Simulation summary

Crystal, Space group, System, Method, Result, lab value
orthorhombic LaMgSi, No. 62, -, DFT-r2SCAN, net spin moment 0.00 μB per atom, -
tetragonal P3SiZr2, No. 115, -, DFT (LDA), net spin moment 0.00 μB per atom, -
monoclinic AuLa2Pd(001) slab, No. 11, -, DFT-r2SCAN, specific surface energy 0.76 J/m², -
orthorhombic CdCs2Pt4Zn, No. 51, -, DFT-PBE, crystal density 8.43 g/cm^3; E_hull (compound itself excluded from the hull) 23 meV atom⁻¹; crystal binding energy relative to isolated atoms 3.43 eV/atom; density of states at the Fermi level 0.59 per eV per atom, -
Cu(0.09% Ta) alloy with 40 nm grains separated by Σ5(100) twist boundaries, -, -, "PBE activation and segregation energies in a Korhonen-type stress, solute and void model", log₁₀(τ/h) 3.11, -
tetragonal As4MgSc2Zr, No. 139, -, BEEF-vdW, mean atomic volume 21.0 Å³/atom, -
tetragonal F4LiY, No. 88, "gap: HSE06, wavelength: 589, thickness: 500", "r²SCAN with independent particles and HSE06's gap, where absorption reaches 1 per μm", absorption onset (α = 1 μm⁻¹) 10.35 eV, -
NdSBr, P21/c, (100) surface, the study of adsorption in HSE06 (starting from PBEsol's structures), CO adsorption energy (HSE06) -0.31 eV, -
orthorhombic CoGe3Lu, No. 65, -, DFT-r2SCAN, crystal density 8.67 g/cm^3; E_hull (compound itself excluded from the hull) 19 meV atom⁻¹; crystal binding energy relative to isolated atoms 4.57 eV/atom; density of states at the Fermi level 0.50 per eV per atom, -
orthorhombic BaH2, -, -, DFT-r2SCAN, mean atomic volume 18.5 Å³/atom, volume = 18.54 Å³/atom (diffraction)
tetragonal Al2BaTe4, No. 125, -, "the study of doping limits (r²SCAN+rVV10, against HSE06's band edges)", "Fermi-level limit for hole doping, measured upward from the top of the valence band 0.06 eV; n-type doping limit below the conduction band minimum -0.11 eV", -
cubic BeHf, No. 221, -, r²SCAN+rVV10, crystal density 10.39 g/cm^3; crystal binding energy relative to isolated atoms 5.40 eV/atom; density of states at the Fermi level 0.234 per eV per atom, -